First-principles data

vdW-DF3-opt1 run on C5H5BrNO4Re [P-1, no. 2], 3 GPa finished: calculated direct gap Eg,dir = 2.886 eV
DD-r2SCANH run on tribarium tungstate (Ba3WO6) [Fm-3m, no. 225], 15 GPa finished: calculated direct gap Eg,dir = 4.768 eV
GGA-PBEsol run on InAl4As4Sb [R3m], -1% biaxial strain in the (0001) plane finished: calculated direct gap Eg,dir = 0.502 eV
GGA-PBEsol run on BaNb2O6 [Pbcn] finished: calculated direct gap Eg,dir = 3.599 eV; vs observed: BaNb2O6 (C2221): band gap 3.77 eV (powder, diffuse reflectance)
HSE run on In2Cu2S3Te [C2, no. 5], 2 GPa finished: calculated direct gap Eg,dir = 1.244 eV
HSE run on Cd2AgCu3Si2Se4Te4 [C2, no. 5] finished: calculated direct gap Eg,dir = 1.078 eV
HSE run on n = 2 Ruddlesden–Popper Ti2Sr3O7, +1.5% (100) biaxial strain finished: calculated direct gap Eg,dir = 3.718 eV, strain-induced change in total energy = 5.087 meV atom⁻¹, half-trace of the in-plane stress tensor (compression negative) = 4.449 GPa
rev-vdW-DF2 run on α-arsenic telluride [C2/m, no. 12], under uniaxial strain of +2% in the [001] direction finished: calculated direct gap Eg,dir = 0.465 eV; vs observed: unstrained As2Te3 (C2/m): band gap 1.0 eV (298 K)